Q: What does HSE06 give for a (010) thin film of Ba₅ZnIn₂ (approximately 7 Å thick, indexed in the ordered unit cell, with La on the outermost Ba sites)?
A: The calculated band-gap energy is 0.0 eV.

Task: estimate the SOGGA11 result for TiV₃C₂AsP (Cm, monoclinic).
Answer: calculated band-gap energy 0.0 eV

Q: What does HSE06 give for MgZn₃S₂Se₂ (Pmm2, orthorhombic)?
A: The calculated band-gap energy is 2.9 eV.

Q: What does HISS give for the (111) surface of Mn3Rh (Pm-3m) (8.2 Å film)?
A: The calculated band-gap energy is 0.0 eV.

Q: What does HSE06 give for a (100) film of Ba2Au5Ga (about 10 Å thick (on the ordered crystal's own axes), with Zn for the outermost Au)?
A: The calculated band-gap energy is 0.0 eV.

Task: estimate the SOGGA result for the (100) facet of Co₃Ag₂Al (C2/m, monoclinic) (12.2 Å thick).
Answer: calculated band-gap energy 0.0 eV

Q: What does r2SCAN give for the (001) surface of NbCuSn (Pnma) (11.8 Å film)?
A: The calculated band-gap energy is 0.0 eV.

Task: estimate the HSEsol result for the (11-20) surface of SrCaSi4 (P-3m1) (5.9 Å film).
Answer: calculated band-gap energy 0.0 eV

Q: What does PBEsol give for the (100) facet of NiFe (P4/nmm, tetragonal) (7.3 Å thick)?
A: The calculated band-gap energy is 0.0 eV.

Q: What does HSE06 give for the (010) facet of Ga₃Al₂NP₄ (Cm, monoclinic) (3.7 Å thick)?
A: The calculated band-gap energy is 3.1 eV.

Q: What does PBEsol+DMFT give for the (100) facet of ZrTiSn (I4/mmm, tetragonal) (4.0 Å thick)?
A: The calculated band-gap energy is 0.0 eV.

Task: estimate the HSE12s result for the (11-20) facet of SrAu₂Ga₂Sn (P-3m1, trigonal) (6.8 Å thick).
Answer: calculated band-gap energy 0.0 eV

Task: estimate the PBEsol result for the (10-11) facet of CaPt₆B₂ (P6/mmm, hexagonal) (7.2 Å thick).
Answer: calculated band-gap energy 0.0 eV

Q: What does PBEsol give for the (010) facet of YC (C2/m, monoclinic) (5.2 Å thick)?
A: The calculated band-gap energy is 0.0 eV.

Task: estimate the r2SCAN+rVV10 result for the (010) facet of Au₆In₂Sn (C2/m, monoclinic) (8.0 Å thick).
Answer: calculated band-gap energy 0.0 eV

Q: What does HSE06 give for In (P4₁32, cubic)?
A: The calculated band-gap energy is 0.0 eV.
As measured, In (I4/mmm) has a band gap of 0 eV (a metal, no gap).

Task: estimate the PBEsol result for the (010) surface of CsVO3 (Pbcm) (12.1 Å film).
Answer: calculated band-gap energy 2.9 eV
Experimentally, bulk CsVO3 (Pbcm) has a band gap of 3.1 eV (powder, 295 K, diffuse reflectance).

Q: What does HSE06 give for Sc₂GeTe (P6₃/mmc, hexagonal)?
A: The calculated band-gap energy is 0.0 eV.

Task: estimate the HSE06 result for the (110) surface of MgYPdAu (F-43m) (9.6 Å film).
Answer: calculated band-gap energy 0.0 eV

Q: What does r2SCAN+rVV10 give for the (010) surface of SrCuCo2F8 (Cmmm) (10.8 Å film) (remark: doubtful: so small a gap may close between the k-points)?
A: The calculated band-gap energy is 0.1 eV.

Q: What does optB88-vdW give for the (11-20) surface of HfTiN2 (R-3m) (4.6 Å film)?
A: The calculated band-gap energy is 0.0 eV.

Q: What does HSE06 give for CoSn₄ (Ccce, orthorhombic)?
A: The calculated band-gap energy is 0.0 eV.

Task: estimate the HSE06 result for BaOsCoO6 (P312).
Answer: calculated band-gap energy 1.7 eV

Task: estimate the r2SCAN+rVV10 result for the (010) surface of HfNiSi3 (Cmmm) (10.1 Å film).
Answer: calculated band-gap energy 0.0 eV

Q: What does HISS+SOC give for the (11-20) facet of Ba₂AuP (R3m, rhombohedral) (11.4 Å thick)?
A: The calculated band-gap energy is 1.1 eV.

Task: estimate the HSE06 result for the (001) facet of MgTl₂Cl₄ (C2/m, monoclinic) (15.1 Å thick).
Answer: calculated band-gap energy 4.5 eV

Q: What does r2SCAN give for the (100) surface of Ba2O (P4/nmm) (12.6 Å film)?
A: The calculated band-gap energy is 0.0 eV.

Q: What does r2SCAN give for the (010) facet of CdZn₄Se₄Te (Imm2, orthorhombic) (8.2 Å thick)?
A: The calculated band-gap energy is 1.5 eV.

Q: What does HSE12 give for the (100) facet of Ta₉Nb₂ (C2/m, monoclinic) (7.7 Å thick)?
A: The calculated band-gap energy is 0.0 eV.

Task: estimate the HSE12s result for the (101) facet of TaAu (P4/mmm, tetragonal) (11.8 Å thick).
Answer: calculated band-gap energy 0.0 eV

Q: What does r2SCAN give for RbLi₂InCl₆ (R-3, rhombohedral)?
A: The calculated band-gap energy is 4.6 eV.

Q: What does GW (G0W0 from r2SCAN) give for BaSrCdAs₂ (Cmc2₁, orthorhombic)?
A: The calculated band-gap energy is 1.2 eV.